Simulation summary

stannite copper manganese tin sulfide (space group I-42m) by WC => total magnetic moment per atom 0.6 μB/atom; vs observed: saturation moment per atom 0.5875 μB (in a saturating field, 1.4 K, vibrating-sample magnetometry)
Cr3GaP (space group Pm-3m) by HSE06 hybrid DFT => total magnetic moment per atom 1.8 μB/atom
SrCo2CO (space group Fmmm) by DFT (PBE) => total magnetic moment per atom 0.0 μB/atom
Fe5Pt2Ni4Ag (space group Pmm2) by DFT (PBEsol) => total magnetic moment per atom 1.4 μB/atom
Ni3Fe (space group R-3m), at 12 GPa by DFT (PBEsol) => total magnetic moment per atom 1.0 μB/atom; vs observed: Ni3Fe (Cu3Au type, Pm-3m) at ambient pressure: saturation moment per atom 1.2 μB (ordered, approximate)
K2Mn2Sn2O7 (space group P-31m) by r2SCAN meta-GGA => total magnetic moment per atom 0.0 μB/atom
titanium sesquioxide (space group R3m) by RPBE => total magnetic moment per atom 0.2 μB/atom
VTaO4 (space group Cmmm) by r2SCAN meta-GGA => total magnetic moment per atom 0.3 μB/atom
PdRuSi (space group P-62m) by DFT (PBEsol) => total magnetic moment per atom 0.1 μB/atom
Li2CoMn3O8 (space group R3m) by DFT (PBEsol) => total magnetic moment per atom 0.4 μB/atom
MnFePt6 (space group P4/mmm), +1.5% biaxial strain in the (100) plane by r2SCAN meta-GGA => total magnetic moment per atom 1.2 μB/atom
PdNi2 (space group P-3m1) by WC (remark: doubtful: the cell isn't fully relaxed) => total magnetic moment per atom 0.0 μB/atom
cubic ETO, ε_biax = +2.4% in the (110) plane by rSCAN => total magnetic moment per atom 1.4 μB/atom; vs observed: unstrained EuTiO3 (perovskite, slightly tetragonal at low temperature, I4/mcm): saturation moment per atom 1.346 μB (powder, SQUID magnetometry)
MnS2 (space group Fd-3m), spins ferromagnetic by DFT (PBEsol) => total magnetic moment per atom 0.9 μB/atom
Pr2SnPd2 (space group P4/mbm), on the lattice of Pr2SnGe2 by DFT (PBEsol) => total magnetic moment per atom 0.9 μB/atom
MnMoN2 (space group P-6m2), ε_biax = +2% in the (11-20) plane by DFT (PBEsol) => total magnetic moment per atom 0.0 μB/atom
VSeTe, sheet by DFT-LDA => total magnetic moment per atom 0.2 μB/atom
TiAl3-type VPd3 by PW91 => total magnetic moment per atom 0.1 μB/atom
Co2PbSb (space group Amm2) by DFT (PBE) => total magnetic moment per atom 0.0 μB/atom
TiVO4 (space group Cmmm), constrained to the TiNbO4 lattice by DFT (PBEsol) => total magnetic moment per atom 0.2 μB/atom
Mo2V2S7Te (space group P3m1), +1% biaxial strain in the (0001) plane by PBE+D3(BJ) => total magnetic moment per atom 0.1 μB/atom
Pd3Fe (space group Pm-3m), constrained to the Ni3Fe lattice by optB88-vdW => total magnetic moment per atom 1.0 μB/atom; vs observed: unstrained Pd3Fe (Cu3Au type, Pm-3m): saturation moment per atom 1 μB (approximate value)
Gd2Au2GaSb (space group P-6m2) by DFT (PBEsol) => total magnetic moment per atom 2.4 μB/atom
L10 NiFe (space group P4/mmm), [110], [001] shear strain component = +3.6% by DFT (PBEsol) => total magnetic moment per atom 1.6 μB/atom; vs observed: unstrained NiFe (alloy, Fm-3m): saturation moment per atom 1.64 μB (magnetic induction)